* CdZn3Se4 (P3m1): PBEsol elastic stiffness coefficient c33 116.5 GPa, elastic stiffness coefficient c44 19.55 GPa, Poisson's ratio from the Hill-averaged bulk and shear moduli 0.328, polycrystalline longitudinal sound velocity 4.103 km s⁻¹, isotropic aggregate VS 2.076 km s⁻¹, Debye temperature from elastic constants 241.1 K
* ZrNb3Si4 (Pmm2, #25): PBEsol volume per atom 15.9 Å^3/atom
* TlBiS2 (P-6m2): PBEsol density ρ 6.764 g/cc, mean distance to the closest neighbouring atom 2.809 angstrom, cell length a 3.873 angstrom, lattice parameter c 9.022 angstrom, average Tl-site bond length (2 nearest neighbors) 2.815 angstrom
* LiIr2Sn (Fm-3m): optB88-vdW D(E) averaged from about 0.2 eV below to about 0.2 eV above EF 0.275 states/eV per atom, Fermi velocity averaged over the Fermi surface 9.219 10⁵ m/s
* BaCaTi2O6 (P4/mmm), on the lattice of BaSrTi2O6: TASK CBM effective mass 0.68 m₀
* SiGe5N8 (Pm, #6): r²SCAN volume per atom 12.0 Å^3/atom
* Ca4LaCo5 (P21/m, #11): PBE formation enthalpy 0.09 eV per atom
* Y4As2Te3 (P-6m2, #187): r²SCAN formation enthalpy -1.19 eV per atom
* Ta2WMoS8 (Pmm2, #25), ε_biax = -1% in the (010) plane: r2SCAN+D3(BJ) longest S–neighbour distance in the first coordination sphere 2.454 angstrom, strain perpendicular to the (010) plane 0.220 %
* ScIn2AlO6 (R3, #146): PBEsol formation enthalpy -2.44 eV per atom
* PbBi2SnO6 (R32, #155), at 2.5 GPa: PBEsol volume change -3.071 %
* MgHgSeTe (Pmm2, #25): PBE0 calculated band gap 1.74 eV
* Ru2PS2Br (P21), +1.5% biaxial strain in the (001) plane: PBEsol (remark: doubtful: the average over energy may be far from the value at the Fermi level itself, and can even change the other way) D(E) averaged from about 0.4 eV below to about 0.4 eV above EF 0.224 states/eV per atom
* Co8SiGe3 (P-6m2, #187), at 5 GPa: r²SCAN volume per atom 10.7 Å^3/atom
* SrC2N2S2 (C2/c, #15), ε_biax = -3% in the (001) plane: PET-OMAD-S (machine-learned potential) E(ε) − E(0) 6.579 meV per atom, average in-plane stress (σxx + σyy)/2 (tensile > 0) -1.841 GPa
* In3PAsSb (P3m1, #156): PET-OMat-S (machine-learned potential) formation enthalpy -0.15 eV per atom
* BaSrZrTiO6 (Pmm2, #25), +1.5% axial strain along [001] at fixed cross-section: PBE calculated band gap 2.42 eV
* WZrGe2 (P4/mmm, #123), at 5 GPa: r²SCAN density ρ 10.65 g/cc, mean distance to the closest neighbouring atom 2.716 angstrom, average W-site bond length (4 nearest neighbors) 2.654 angstrom
* BeCd2HgS4 (Pmm2, #25): PBEsol isotropic shear modulus μ (Hill approximation) 22.49 GPa, E_Hill 60.56 GPa
* 51R-SiC (R3m): PET-OMAD-S (machine-learned potential) volume per atom 10.3 Å^3/atom [experiment: volume 10.34 Å³/atom (51-layer polytype, diffraction)]
* Sr2ZrRuO6 (I4/m, #87), +3.6% axial strain in the [100] direction: AM05 magnetization M 0.20 μB per atom
* high-temperature clinoenstatite (magnesium metasilicate), +1% axial strain in the [001] direction: PBE volume per atom 11.3 Å^3/atom [experiment: unstrained MgSiO3 (Pbca): volume 10.42 Å³/atom (diffraction)]
* BiSbS3, ultrathin sheet: PBE0@PBE IP 6.62 eV
* Pt4GeSi3 (P21/m, #11), at 10 GPa: r²SCAN D(E) averaged from about 0.4 eV below to about 0.4 eV above EF 0.145 states/eV per atom
* In3P2As (I-4m2, #119): PBEsol Debye temperature from elastic constants 273.5 K
* Pb4S3Se (R-3m), -2.4% uniaxial strain along [0001], other dimensions held: LDA min. optical phonon freq. at Γ (imag. as negative) 43.83 1/cm
* Tl4Ga4SSe7 (Pm, #6), ε_biax = +2% in the (001) plane: LDA calculated band gap 0.00 eV
* Cu4SnSiO8 (P2/m, #10), ε_biax = +3% in the (001) plane, all other strains zero: LDA (remark: doubtful: the average over energy may be far from the value at the Fermi level itself, and can even change the other way) D(E) averaged from about 0.4 eV below to about 0.4 eV above EF 0.585 states/eV per atom
* NbTaC2 (P4/mmm, #123): PBE D(E) averaged from about 0.2 eV below to about 0.2 eV above EF 0.338 states/eV per atom, Fermi velocity averaged over the Fermi surface 8.484 10⁵ m/s
* CdMn3Te4 (P-3m1, #164), ferromagnetic: r²SCAN (remark: doubtful: it includes the strain energy of another functional's geometry) formation enthalpy -0.42 eV per atom
* CsCl-type LaHg (Pm-3m): PBEsol+D3(BJ) formation enthalpy -0.55 eV per atom
* Ge3Si (P-4m2, #115), -0.75% axial strain in the [100] direction: PBE (remark: without LO-TO splitting) highest phonon wavenumber at q = 0 (without LO–TO splitting) 387 1/cm